Simulation summary

formula	symmetry	case	method	remark	result	lab value
AsGeLa2Pd2	P-6m2	at 2 GPa	HSEsol+SOC	-	mean atomic volume 21.7 Å³ per atom	-
CaLa2Zn	P4/mmm	-	MACE-MPA-0 (machine-learned potential)	-	mean atomic volume 33.6 Å³ per atom	-
BaN2Ti	P4/nmm	-	DFT (r2SCAN)	without LO-TO splitting	highest-frequency Γ mode without LO–TO splitting 801 cm⁻¹	-
BaInPdSn2	I4mm	-	SevenNet-l3i5 (machine-learned potential)	-	mean atomic volume 28.1 Å³ per atom	-
SnGe3Se4	Pm	-	r2SCAN+rVV10	doubtful	electron band mass 0.35 mₑ	-
AsGaIn2N2	P3m1	-	PET-OMat-S (machine-learned potential)	-	elastic tensor component C44 23.18 GPa; Hill-averaged Poisson ratio 0.343; empirical Vickers hardness estimate 4.459 GPa; longitudinal wave velocity of the polycrystalline aggregate 4.519 km/s; polycrystalline transverse sound velocity 2.208 km/s; Debye temperature derived from elastic moduli 279.8 K	-
pyrophyllite dehydroxylate (Al2O11Si4)	-	-	r2SCAN+D3(BJ)	-	lowest zone-center optical phonon frequency (negative if imaginary) 80.75 cm⁻¹	-
Pb2Se3Sn	Pmmn	-	r2SCAN50	-	mean atomic volume 29.4 Å³ per atom	-
GeV	P2_13	-	LAK	doubtful: it includes the strain energy of another functional's geometry	heat of formation -0.20 eV/atom	-
Br3H2I2In	P1	-	evGW0@r2SCAN	-	calculated energy band gap 5.09 eV	-
Si4Ti3W	Pmm2	-	hybrid DFT (HSE06)	doubtful: it includes the strain energy of another functional's geometry	heat of formation -0.40 eV/atom	-
Cd4S3Te	P3m1	-	DFT-LDA	doubtful: it includes the strain energy of another functional's geometry	heat of formation -0.55 eV/atom	-
Cu3PTe4	P-43m	-	DFT-LDA	-	calculated energy band gap 0.00 eV	-
RaP2O6	P-31m	on the lattice of RaAs2O6	DFT (PBEsol)	without LO-TO splitting	highest-frequency Γ mode without LO–TO splitting 785 cm⁻¹	-
IrCoSi2	Pmn21	-	DFT (r2SCAN)	-	mass density 9.963 g/cc; mean NN distance 2.313 angstrom; a 3.051 angstrom; unit-cell parameter b 5.421 angstrom; cell length c 6.195 angstrom; average distance from the Co site to its 10 nearest neighbors 2.573 angstrom	-
Ag5AuHf6	Cmm2	-	hybrid DFT (HSE06)	-	mean atomic volume 19.6 Å³ per atom	-
PtSSe7Zr3	P3m1	-	r2SCAN+D3(BJ)	-	mass density 6.049 g/cc; mean NN distance 2.622 angstrom; a 3.748 angstrom; cell length c 23.77 angstrom; average distance from the Pt site to its 6 nearest neighbors 2.517 angstrom	-
AuSiY	P6_3mc	-	SCAN	doubtful	mean atomic volume 20.4 Å³ per atom	volume 20.03 Å³/atom (diffraction)
Sr3PtO4	I4/mmm	-	SOGGA11	without LO-TO splitting	highest-frequency Γ mode without LO–TO splitting 646 cm⁻¹	-
NiSi2 (nickel disilicide)	Fm-3m	-1.5% equibiaxial strain in (110)	DFT (r2SCAN)	-	lowest zone-center optical phonon frequency (negative if imaginary) 315.3 cm⁻¹; electron-phonon interaction constant lambda 0.269; conduction-electron mean free path at 300 K 14.30 nm	-
LaO2Y	R-3m	at 1.5 GPa	SevenNet-0+D3(BJ) (machine-learned potential)	-	mean atomic volume 20.2 Å³ per atom	-
AgZn3	Cmmm	in the Cd3Ag lattice	DFT (r2SCAN)	without LO-TO splitting	highest-frequency Γ mode without LO–TO splitting 71 cm⁻¹	-
InRu2Y3	P4/mmm	-	DFT (r2SCAN)	without LO-TO splitting	highest-frequency Γ mode without LO–TO splitting 215 cm⁻¹	-
LiNbO3-type magnesium titanate	-	-	PET-OMAD-S+D3(BJ) (machine-learned potential)	-	mean atomic volume 9.9 Å³ per atom	MgTiO3 (R-3): volume 10.26 Å³/atom (diffraction)
As2Ga3In2P3	R3m	-	MACE-MPA-0+D3(BJ) (machine-learned potential)	without LO-TO splitting	highest-frequency Γ mode without LO–TO splitting 363 cm⁻¹	-
AuHf	P4/mmm	-	DFT (r2SCAN)	-	mean atomic volume 19.1 Å³ per atom	-
BeTe4Zn3	I-42m	-1% equibiaxial strain in (001)	PET-OMAD-S+D3(BJ) (machine-learned potential)	-	mean atomic volume 25.2 Å³ per atom	-
Cl2F2InRb	P4/mmm	-	PET-MAD-S 1.6 (machine-learned potential)	-	lowest zone-center optical phonon frequency (negative if imaginary) 53.53 cm⁻¹	-
Ag2LiO6Pd3	P2/m	-	DFT (PBEsol)	-	compression modulus 124 GPa	-
MnSiY	P4/nmm	-	rVV10	-	lowest zone-center optical phonon frequency (negative if imaginary) 127.6 cm⁻¹	-
CaIr2Zr2	I4/mmm	+1.5% equibiaxial strain in (001)	DFT (PBEsol)	without LO-TO splitting	highest-frequency Γ mode without LO–TO splitting 233 cm⁻¹	-
CNbTi	P4/nmm	-	rSCAN	-	density of states within about 0.2 eV of the Fermi energy 0.620 states/eV per atom	-